Computed values

Task: estimate the DFT (PBE) result for LiZn (Cmmm, no. 65).
Answer: mass density 4.078 g/cm^3, average nearest-neighbour interatomic distance 2.637 Å, a-axis length 4.400 Å, lattice parameter b 9.214 Å, c 4.358 Å and mean interatomic distance between lithium and its 12 nearest neighbouring atoms 2.811 Å

Q: What does EAM (force field) give for Ag(100) (C2/m, no. 12) (10.3 Å film)?
A: The surface energy per unit area is 1.08 J/m2.
In the lab, Ag (Fm-3m) shows a mean surface energy of 1.14 J/m² (crystal-vapour).

Q: What does HSE06@PBE give for antipolar orthorhombic HfO$_{2}$(001) (15.1 Å film)?
A: The ionization potential is 8.37 eV.

Q: What does DFT (PBEsol) give for ZrTi$_{2}$N$_{3}$(110) (I4/mmm, no. 139) (4.4 Å film)?
A: The vacuum work function is 2.53 eV.

Task: estimate the DFT (PBE) result for a neutral niobium-site vacancy in Ta$_{2}$NbN$_{3}$ (P-6, no. 174) (36-atom cell, from the pure elements).
Answer: E$_{f}$ 3.76 eV

Q: What does DFT-LDA give for ordered Ga$_{0.6}$Al$_{0.4}$As(100) (Imm2, no. 44) (6.1 Å film)?
A: The ionization potential is 5.23 eV.

Q: What does DFT (PBE) give for TlSbTe$_{2}$(11-20) (R-3m, no. 166) (6.7 Å film)?
A: The surface energy per unit area is 0.37 J/m2.

Q: What does optB88-vdW give for a neutral V vacancy in MnVC2 (P-6m2) (36-atom cell)?
A: The DOS near E$_{F}$ (about ±0.4 eV) is 0.421 states/eV per atom.

Task: estimate the rigid-ion Morse (force field) result for the (001) surface of LiAlO2 (P41212) (4.7 Å film).
Answer: surface energy per unit area 2.00 J/m2

Q: What does r2SCAN meta-GGA give for a neutral silicon interstitial in SnGe$_{4}$Si$_{7}$ (P1, no. 1) (24-atom cell)?
A: The max. displacement of host atoms is 1.610 Å.

Task: estimate the r2SCAN+rVV10 result for oxygen-site fluorine (site 1 of 2) in Ti$_{3}$O (P-31c, no. 163) (1 in 12).
Answer: substitutional energy 2.10 eV

Q: What does HSE06@PBE give for a 2D sheet of 3R-WS$_{2}$ (R3m, no. 160) (4 layers) (remark: doubtful)?
A: The CBM depth below vacuum is 3.59 eV.

Task: estimate the DFT (PBEsol) result for a 2D sheet of InSb$_{3}$Se$_{4}$Te$_{2}$ (remark: doubtful).
Answer: CBM depth below vacuum 4.87 eV

Task: estimate the DFT (PBE) result for ordered HfGe$_{0.5}$Si$_{0.5}$O$_{4}$ (C2/m, no. 12).
Answer: electron band mass 0.39 m_0

Q: What does DFT (PBE) give for hexagonal diamond Si(11-20) (P6$_{3}$/mmc, no. 194) (5.7 Å film, hydrogen-capped)?
A: The ionization potential is 5.23 eV.

Task: estimate the MACE-MPA-0 (machine-learned potential) result for Nb$_{5}$SbO$_{6}$ (I4/mmm, no. 139).
Answer: modulus of rigidity (Hill average) 57.34 GPa, E$_{VRH}$ 155.1 GPa and highest zone-center phonon frequency of the computed cell 473.7 cm-1

Q: What does DFT (PBEsol) give for a neutral platinum antisite on the titanium site (site 2 of 4) in TiPtSi$_{2}$ (Pm, no. 6) (32-atom cell)?
A: The average outward relaxation of the first-neighbor shell around the defect is -0.004 Å and the max. displacement of host atoms is 0.092 Å.

Task: estimate the SCAN result for the (001) surface of rock-salt YN (Fm-3m) (17.2 Å film).
Answer: CBM depth below vacuum 2.79 eV

Q: What does PW91 give for a neutral nitrogen-site vacancy (site 2 of 8) in ordered Ge$_{2}$Sn$_{0.5}$Si$_{0.5}$N$_{4}$ (P1, no. 1) (28-atom cell, from the pure elements) (remark: doubtful: it includes the strain energy of another functional's geometry)?
A: The E$_{f}$ is 2.14 eV.

Q: What does HSE06 hybrid DFT give for the (100) surface of ZrTiO4 (I-4m2) (9.7 Å film)?
A: The computed minimum vertical band gap is 4.230 eV.
Experiment gives bulk ZrTiO4 (alloy, Pbcn) a band gap of 3.65 eV (diffuse reflectance at room temperature).

Q: What does PET-OMAD-S (machine-learned potential) give for WMo$_{2}$Si$_{6}$ (C222, no. 21)?
A: The frequency of the lowest Γ-point optical mode (negative values denote imaginary frequencies) is 160.1 cm-1.

Task: estimate the DFT (PBEsol) result for TlGaSe$_{2}$(100) (I4/mcm, no. 140) (15.6 Å film).
Answer: CBM depth below vacuum 4.88 eV

Task: estimate the PET-OMat-S (machine-learned potential) result for VWCo$_{2}$Si$_{2}$(010) (Pmc2$_{1}$, no. 26) (13.6 Å film).
Answer: surface energy per unit area 2.76 J/m2

Task: estimate the DFT (PBE) result for ordered Mo$_{0.75}$W$_{0.25}$Se$_{0.5}$Te$_{1.5}$ (Pmm2, no. 25) (remark: doubtful).
Answer: hole eff. mass (directional harmonic avg.) 0.725 m_0